Task: estimate the r2SCAN result for Fe2Sr2NaO6 in I4/mmm, no. 139.
Answer: theoretical E_gap 0.00 eV

Task: estimate the PBEsol, Reuss's bound at 300 K result for C40 VSi2.
Answer: bulk modulus in the Reuss approximation at 300 K calculated with the PBEsol functional 179.8 GPa
When it is measured, the bulk modulus is 167.2 GPa (single crystal, Hill average of measured single-crystal elastic constants).

Q: What does r2SCAN+rVV10 give for CsGeCl3 in R3m?
A: The density is 2.56 g/cm^3 and the E_coh is 3.23 eV/atom.
Experimentally, CsGeCl3 (hexagonal) has a density of 3.15 g/cm³ (298 K).

Task: estimate the PBE result for Re3MoW4 in P-4m2, no. 115.
Answer: net magnetic moment μ 0.00 μ_B/atom

Task: estimate the PBE result for ZrK2P2 in Ibam, no. 72.
Answer: average volume per atom 32.6 Å³ per atom

Task: estimate the PBE result for GdSeF in P4/nmm, no. 129.
Answer: heat of formation -2.85 eV/atom

Q: What does PBEsol give for Pr2PdSb4 in P-4m2?
A: The density is 7.72 g/cm^3 and the Fermi-level density of states is 0.45 per eV per atom.

Q: What does r2SCAN+U give for Cr4Mn3O12 in R3c, no. 161?
A: The theoretical E_gap is 0.19 eV.

Task: estimate the PBEsol result for Rh3ScB in Pmm2, no. 25.
Answer: heat of formation -0.71 eV/atom

Q: What does r2SCAN give for 2H-BaCoO3 in P63/mmc?
A: The average volume per atom is 13.0 Å³ per atom.
Experimentally, BaCoO3 (P-6m2) has a volume of 13.11 Å³/atom (diffraction).

Task: estimate the r2SCAN result for SiOS in P212121.
Answer: heat of formation -1.80 eV/atom

Task: estimate the r2SCAN+rVV10 result for Fe2WNa4As4 in I-42m, no. 121.
Answer: density 5.05 g/cm^3 and E_coh 3.57 eV/atom

Q: What does r2SCAN+U give for RbFeCl3 in C2/c?
A: The density is 3.13 g/cm^3 and the ΔE vs. competing phases is -18 meV per atom.

Task: estimate the r2SCAN+U result for TcMnLa2O6 in R-3, no. 148.
Answer: theoretical smallest direct gap 1.57 eV

Task: estimate the r2SCAN+U result for FeF5 in Cmcm, no. 63.
Answer: density 2.87 g/cm^3

Task: estimate the r2SCAN+rVV10 result for Rh2NaP2 in Pnma, no. 62.
Answer: heat of formation -0.71 eV/atom